{"formula": "rhombohedral NiO (nickel(II) oxide)", "sg": "R3̄m, no. 166", "case": "-0.75% uniaxial strain along [11-20]", "xc": "r²SCAN", "atomic volume [Å^3/atom]": 9.0, "experiment": "unstrained NiO (Fm-3m): volume = 9.12 Å³/atom (diffraction)"}
{"formula": "rhombohedral Pd₂In", "sg": "R3m, no. 160", "xc": "BEEF-vdW", "atomic volume [Å^3/atom]": 18.2}
{"formula": "RbNaCdF6", "sg": "P312", "xc": "r²SCAN", "atomic volume [Å^3/atom]": 19.0}
{"formula": "tetragonal WNi₃Zn₂", "sg": "P4/mmm, no. 123", "xc": "rev-vdW-DF2", "atomic volume [Å^3/atom]": 12.3}
{"formula": "Zr2CO", "sg": "R-3m", "case": "-1% uniaxial strain along [0001]", "xc": "r²SCAN", "atomic volume [Å^3/atom]": 12.6}
{"formula": "tetragonal SrAuIn₂Ge", "sg": "I4mm, no. 107", "case": "+0.5% uniaxial strain along [110]", "xc": "r²SCAN", "atomic volume [Å^3/atom]": 24.7}
{"formula": "LiZnP", "sg": "Cmc21", "xc": "vdW-DF2", "atomic volume [Å^3/atom]": 16.9, "experiment": "LiZnP (F-43m): volume = 16.08 Å³/atom (diffraction)"}
{"formula": "CuIn2PSe2", "sg": "I-4m2", "case": "at 4 GPa", "xc": "BLYP+SOC", "atomic volume [Å^3/atom]": 25.5}